Simulation summary

compound, space group, case, method, remark, result, experiment
La3NiSi3, "Imm2, no. 44", -, r2SCAN, -, formation energy -0.8 eV/atom, -
Zr3Cr2N5, "C2/m, no. 12", "neutral Zr vacancy defect (site 1 of 2), relative to the pure elements, supercell of 30 atoms", r²SCAN+rVV10, -, formation energy 2.3 eV, -
MgLa2Co2 (100), "C2/m, no. 12", thickness t = 8.7 Å, r2SCAN, -, mean distance to the nearest neighbour 2.555 Å; distance between the film's outermost nuclei 6.719 Å; shortest distance between two atoms 2.177 Å, -
Mo3VSe5Te3, Pm, -, rev-vdW-DF2, -, density of states within about 0.4 eV of the Fermi level 0.474 states/eV per atom, -
LaBS3, "P21/m, no. 11", -, LAK, -, calculated band gap 1.9 eV, "LaBS3 (Pna21): band gap = 2.9 eV (powder, diffuse reflectance)"
CaBi2S4, -, "neutral S vacancy defect (6-fold site) in a sheet, supercell of 28 atoms", LDA, doubtful, electron affinity 5.3 eV, -
BaH5O3Br, P4/nmm, -, HISS, -, calculated widest gap near the Fermi level 6.822 eV; calculated gap between filled and empty levels 6.822 eV, -
Ba5RhAu2 (010), "Pbam, no. 55", thickness t = 13.4 Å, HISS, -, calculated band gap 0.0 eV, -
Mo2V2S7Se, "P1, no. 1", "Br incorporated on the S sublattice (site 1 of 7), substitution level 1/14", r²SCAN+D3(BJ), -, substitution energy -0.1 eV, -
Hf5TaW2C8, "P2/m, no. 10", -, MACE-MPA-0 (machine-learned potential), -, shear modulus (Hill average) 209.1 GPa; Young's modulus (Hill average) 518.4 GPa; highest zone-centre vibration of the computed cell 699.9 cm⁻¹; energy of mixing from Ta3WC4 and Hf3WC4 in the R-3m structure -25.38 meV/atom; Poisson's ratio (Hill average) 0.239; longitudinal speed of sound in a polycrystal 6.693 km/s, -
TaWAu, P4/nmm, "(100) surface, 6.6 Å film", SCAN+rVV10, -, density of states within about 0.2 eV of the Fermi level 0.692 states/eV per atom, -
CaCu2GeSe4 (100), "I-42m, no. 121", thickness t = 6.1 Å, r2SCAN, -, surface energy 0.6 J/m2, -
SrAg6Zn6, C2/m, "Au substituting for Zn (site 1 of 2), 1 in 12", HISS, -, density of states within about 0.4 eV of the Fermi level 0.284 states/eV per atom, -
Cd2OSe (110), "I-42d, no. 122", thickness t = 3.9 Å, LDA, -, electron affinity 4.3 eV, -
PdAsO4, "I41md, no. 109", -, HSE06, -, calculated band gap 0.0 eV, -
Mg2CdZnO4, "P3m1, no. 156", "F incorporated on the O sublattice (next to 1 Cd and 3 Zn), substitution level 1/16", r2SCAN, -, calculated widest gap near the Fermi level 0.862 eV; calculated gap between filled and empty levels 0.000 eV, -